Calculated properties

crystal; symmetry; method; remark; Cr spin moment [Bohr magnetons]; measured
kosmochlor (NaCrSi2O6); -; PBE0; -; 2.43; ordered moment 2.3 μB (for Cr)
barium chromate(V) (Ba3Cr2O8); R-3m; HSE06+D3; -; 0.75; -
3R-cuprous chromite; -; optB86b-vdW; -; 2.30; ordered moment 2.8 μB (single crystal, for Cr, 5 K, neutron diffraction)
zinc chromite (ZnCr2O4); Fd-3m; r²SCAN+D4; -; 2.40; -
spinel mercury chromium selenide; -; HSE06+D3; D3 may have made this false; 2.97; ordered moment 3 μB (for Cr, 2 K, saturation magnetization per Cr ion)
perovskite samarium chromite; -; vdW-DF3-opt2; 4f moments left out; 2.21; -
B20 chromium monosilicide; -; DFT (r2SCAN); -; 1.82; -
α-chromium; -; BEEF-vdW; -; 1.41; ordered moment 0.62 μB (bcc, for Cr, amplitude of incommensurate spin density wave)